First-principles data

ScAlO<sub>3</sub> (space group Cm)
functional: PBEsol
remark: doubtful
harmonic mean of the directional hole effective masses: 2.546 m₀

WMoSe<sub>4</sub> (space group Pmmn), 2D sheet, 1 layer
functional: PET-MAD-S 1.6+D3(BJ) (machine-learned potential)
cleavage energy E<sub>cl</sub>: 0.45 J/m²

4H-SnS2 (space group P63mc), sheet, 1 layer
functional: PBE+D3(BJ)
EA: 5.19 eV
expt.: SnS2 (P-3m1): electron affinity 4.2 eV

Ta<sub>5</sub>NbC<sub>6</sub>(100) surface (space group C2/m), 14.2 Å film
functional: PBEsol
average nearest-neighbor distance ⟨d<sub>NN</sub>⟩: 2.176 Å
film thickness (nucleus to nucleus): 12.64 Å
min. internuclear distance: 2.085 Å

AgAl<sub>5</sub>(001) surface (space group P2/m), 20.8 Å film
functional: PBE+D3(BJ)
work function: 4.27 eV

Al<sub>4</sub>Te<sub>2</sub>SeS (space group Pm), As at the S position, 1 in 4
functional: PET-OMat-S (machine-learned potential)
substitution energy: 1.60 eV

B20 PtAl (space group P213)
functional: LDA
D(E) averaged from about 0.4 eV below to about 0.4 eV above E<sub>F</sub>: 0.242 states/eV per atom

In<sub>3</sub>Al<sub>2</sub>P<sub>3</sub>As<sub>2</sub> (space group R3m)
functional: PBE
formation energy per atom: -0.33 eV per atom

L11 NiCu(11-20) surface (space group R-3m), 4.9 Å film
functional: PBEsol
remark: doubtful
net magnetization: 0.19 μB per atom

Ge<sub>2</sub>SSe (space group Pmc2<sub>1</sub>), 2D sheet, 1 layer
functional: HSE06
remark: doubtful: the step to a band edge, which was taken from another method's bands, may not hold here
ionization potential: 5.00 eV
expt.: Ge2SSe (alloy, Pnma): ionisation energy 5.6 eV (XPS)

HfZrN (space group Pmn2<sub>1</sub>), Nb at the Zr position, 1 in 8
functional: r2SCAN
substitution energy: 0.55 eV

In<sub>2</sub>Ga<sub>2</sub>AlAs<sub>5</sub>(010) surface (space group Cm), 6.1 Å film
functional: LDA
EA: 5.02 eV